Cs$_{3}$AuBr$_{2}$ (#139), using the Cs$_{3}$AuI$_{2}$ cell parameters
functional: DFT-PBEsol
remark: without LO-TO splitting
top zone-centre optical mode: 64 cm⁻¹

SrHfV2O8 (P-3m1)
functional: DFT-PBEsol
remark: without LO-TO splitting
top zone-centre optical mode: 974 cm⁻¹

HgO2 (Pa-3)
functional: MACE-MPA-0 (machine-learned potential)
remark: without LO-TO splitting
top zone-centre optical mode: 753 cm⁻¹

zinc-blende GaSb, (001) plane strained biaxially by +1%
functional: optB86b-vdW
remark: without LO-TO splitting
top zone-centre optical mode: 213 cm⁻¹
experiment: unstrained GaSb (zinc blende, F-43m): highest zone-centre phonon 225.6 cm⁻¹ (Raman scattering)

Cu$_{2}$AlGa$_{3}$O$_{8}$ (#166)
functional: DFT-PBEsol
remark: without LO-TO splitting
top zone-centre optical mode: 668 cm⁻¹

Ca$_{2}$BiSb$_{2}$ (#71), +2.4% (100) biaxial strain, out-of-plane dimension fixed
functional: rev-vdW-DF2
remark: without LO-TO splitting
top zone-centre optical mode: 162 cm⁻¹

PdSbAs (#31), (001) plane strained biaxially by -0.8%
functional: DFT-PBEsol
remark: without LO-TO splitting
top zone-centre optical mode: 232 cm⁻¹

1T-TiS$_{2}$ (#164), uniaxially strained by +1% along [11$\bar{2}$0]
functional: r2SCAN+D3(BJ)
remark: without LO-TO splitting
top zone-centre optical mode: 376 cm⁻¹

Mo$_{3}$Al$_{2}$Cu$_{3}$ (#115)
functional: DFT-PBEsol
remark: without LO-TO splitting
top zone-centre optical mode: 339 cm⁻¹

Be$_{2}$Zn$_{3}$CdSe$_{2}$Te$_{4}$ (#5), +2% strain along [100], no Poisson relaxation
functional: DFT-PBEsol
remark: without LO-TO splitting
top zone-centre optical mode: 453 cm⁻¹

Ta3Ga2 (P4/mbm)
functional: DFT-PBEsol
remark: without LO-TO splitting
top zone-centre optical mode: 312 cm⁻¹

InTlBi2 (I-42d)
functional: DFT (LDA)
remark: without LO-TO splitting
top zone-centre optical mode: 146 cm⁻¹

cubic K2SiH6 (Fm-3m)
functional: DFT-PBEsol
remark: without LO-TO splitting
top zone-centre optical mode: 1749 cm⁻¹
experiment: highest zone-centre phonon 1739 cm⁻¹ (powder, Raman)

K$_{2}$Mg$_{2}$PAs (#99)
functional: PET-OMAD-S (machine-learned potential)
remark: without LO-TO splitting
top zone-centre optical mode: 317 cm⁻¹

CaInMnF$_{6}$ (#149)
functional: DFT-PBEsol
remark: without LO-TO splitting
top zone-centre optical mode: 424 cm⁻¹

Si$_{7}$C (#25), using the Ge$_{7}$C cell parameters
functional: DFT-PBEsol
remark: without LO-TO splitting
top zone-centre optical mode: 612 cm⁻¹

MgV2O6 (C2/m)
functional: DFT-r2SCAN
remark: without LO-TO splitting
top zone-centre optical mode: 1015 cm⁻¹
experiment: highest zone-centre phonon 922 cm⁻¹ (monoclinic brannerite-type, powder, 300 K, Raman)

GaAl$_{3}$P$_{2}$As$_{2}$ (#38)
functional: DFT-r2SCAN
remark: without LO-TO splitting
top zone-centre optical mode: 423 cm⁻¹

YTaN2O (Ima2)
functional: MACE-MPA-0 (machine-learned potential)
remark: without LO-TO splitting
top zone-centre optical mode: 898 cm⁻¹

BeCd$_{4}$Se$_{5}$ (#160)
functional: DFT-PBEsol
remark: without LO-TO splitting
top zone-centre optical mode: 521 cm⁻¹

GeO$_{2}$ (#141)
functional: DFT-r2SCAN
remark: without LO-TO splitting
top zone-centre optical mode: 829 cm⁻¹
experiment: GeO2 (rutile-type, P42/mnm): highest zone-centre phonon 873 cm⁻¹ (300 K, micro-Raman spectroscopy)

Sb$_{2}$S (#129)
functional: HSE06+D3(BJ)
remark: without LO-TO splitting
top zone-centre optical mode: 247 cm⁻¹

Sr$_{2}$Ca$_{4}$TeSe$_{5}$ (#5), applied [100]–[010] shear of +3.38%
functional: DFT-r2SCAN
remark: without LO-TO splitting
top zone-centre optical mode: 229 cm⁻¹

zinc-blende BP (#216), uniaxially strained by -1.2% along [001]
functional: DFT-r2SCAN
remark: without LO-TO splitting
top zone-centre optical mode: 827 cm⁻¹
experiment: unstrained BP (zinc blende, F-43m): highest zone-centre phonon 794 cm⁻¹ (300 K, Raman scattering)